Calculated properties

Formula; Space group; System; Theory; Volume [Å^3/atom]; experiment
BaCaS4Sr2; P2/m, No. 10; -; DFT-r2SCAN; 27.9; -
BiGaGe2Te5; Cm, No. 8; -; MACE-MPA-0 (machine-learned potential); 32.5; -
F6Ge4S; R3, No. 146; -; rVV10; 17.3; -
MgMn2Y4Zn5; I4mm, No. 107; -; DFT-HSE06; 21.3; -
MnCuN; P4/nmm; at 12 GPa; DFT-PBEsol; 9.2; -
PoS2; P-1, No. 2; -; PET-MAD-S 1.6+D3(BJ) (machine-learned potential); 26.9; -
O6PtSrTe; P312, No. 149; (0001) in-plane biaxial strain of -1.5%; DFT-PBEsol; 14.0; -
Ba2CaTe3; P-3m1, No. 164; -; DFT (LDA); 36.9; -
SiGe3S4Se4; P1; -; DFT-PBEsol; 24.9; -
Pt5S3Se5Te2; P3m1, No. 156; under an applied pressure of 2 GPa; HSE06+D3(BJ); 18.6; -
Al2Ga3N3O3; Pmm2; -; DFT (LDA); 11.6; -
CdTe5Zn4; I-4m2, No. 119; -; Stillinger-Weber (force field); 29.4; -
delafossite PdCoO2; R-3m; -1.6% biaxial strain in the (10-10) plane; PET-OMat-S (machine-learned potential); 10.3; -
LaMn2P4Ru2Y; C222, No. 21; -; HSE03; 15.5; -
Sc3GeC; Pm-3m; -; DFT-PBEsol; 17.0; -
NiSnF6; R-3; -3% uniaxial strain along [0001]; DFT-HSE06; 14.0; unstrained NiSnF6 (R-3): volume = 13.18 Å³/atom (diffraction)
AlAuCa; P-62m, No. 189; -; HISS; 21.6; -
AgAl2LiTe4; I-4, No. 82; -; DFT-r2SCAN; 30.4; -
Rb3LaI6; C2/m; -; DFT-r2SCAN; 53.3; -
AsBi3Ga3In; Amm2, No. 38; (001) in-plane biaxial strain of +1%; GAM; 35.6; -
MgSnZn; P63/mmc, No. 194; -; PET-OMAD-S (machine-learned potential); 20.0; -
KNaTl2Si2; P4mm; -; PET-OMat-S (machine-learned potential); 29.2; -
alpha-PbO2-type GeO2; Pbcn; +1.5% biaxial strain in the (001) plane; LAK; 9.5; unstrained GeO2 (P42/mnm): volume = 9.23 Å³/atom (diffraction)
WC-type SZr; -; -; DFT (LDA); 17.0; SZr (P4/nmm): volume = 19.88 Å³/atom (diffraction)
SiTa2; I4/mcm, No. 140; -; DFT-HSE06; 16.0; -
V2CuCS2; P3m1; -; PET-OMAD-S (machine-learned potential); 12.4; -
Br4InNa2Tl; P2/m, No. 10; [100] axis strained uniaxially by +3%; N12; 31.7; -
LuMgNO; P4/mmm, No. 123; (110) in-plane biaxial strain of +3%; PET-OMAD-S (machine-learned potential); 12.1; -
O2Ru2S4Sr; C2, No. 5; (001) in-plane biaxial strain of -1%; DFT-r2SCAN; 18.8; -
C2Mg; P42/mnm, No. 136; -; rVV10; 12.9; -
PdV2; Fd-3m, No. 227; -; MEAM (force field); 13.9; -
HfO4Sn; I-4m2, No. 119; (110) in-plane biaxial strain of +0.8%; PET-OMAD-S (machine-learned potential); 13.9; -